Rb2Li14Pb3O14 [Immm] | DD-r2SCANH with spin-orbit coupling | smallest vertical gap relative to the band gap E_g, both from DD-r2SCANH 0.30 eV
HfMo3Re3 [P-6m2] | r2SCAN+rVV10 | density 14.98 g cm⁻³ | signed distance to the hull of all other phases (positive above) 129 meV atom⁻¹ | cohesive energy per atom 7.03 eV atom⁻¹ | electronic DOS g(E_F) 0.97 per eV per atom
K2RuS2 [Immm] | r2SCAN+rVV10 | heat of formation -0.82 eV atom⁻¹
NiBO3 [R-3] | GGA-PBE | maximum on-site magnetic moment 1.37 μ_B | spontaneous magnetization 0.00 T | energy change from FM to the most stable non-FM ordering -10 meV per magnetic atom
Ni3PtB [Pm-3m] | r²SCAN | B_0 216 GPa
LiLuMgAg [F-43m] | r²SCAN | density 6.21 g cm⁻³ | cohesive energy per atom 2.62 eV atom⁻¹ | electronic DOS g(E_F) 0.91 per eV per atom
Pd7Se2 [P21/c] | GGA-PBE | net magnetization 0.00 μB per atom
LiVPO4 [Cmcm] | PBE+U | maximum on-site magnetic moment 2.26 μ_B | spontaneous magnetization 0.00 T | energy change from FM to the most stable non-FM ordering -75 meV per magnetic atom
Rb2VNCl5 [I4/mmm] | r2SCAN+rVV10 | density 2.86 g cm⁻³ | signed distance to the hull of all other phases (positive above) 37 meV atom⁻¹ | cohesive energy per atom 3.80 eV atom⁻¹
Mn3Cu3BAs2 [P-62m] | r²SCAN | atomic volume 13.3 Å^3/atom
RbFeCl3 [I4/mcm] | HSE | calculated direct gap E_g^dir 3.74 eV
CePO4 [I41/a] | r²SCAN | calculated bandgap energy 0.89 eV
U3As2N3 [P3m1] | r²SCAN | heat of formation -1.34 eV atom⁻¹
NiPt3Si2 [P-62m] | r²SCAN | shear modulus 51 GPa | E-modulus 142 GPa
paramontroseite vanadium(IV) oxide | r2SCAN+U | current spin polarization P (maximized over direction) 0.0 % | maximum altermagnetic splitting ΔE_max 0.00 eV | mean altermagnetic band splitting 0.000 eV | energy by which the lowest altermagnetic ordering is favored over its best non-AM competitor -14.6 meV per magnetic atom
AuCu3-type TmPt3 | r²SCAN | atomic volume 16.7 Å^3/atom; vs experimental value: volume = 16.48 Å³/atom (diffraction)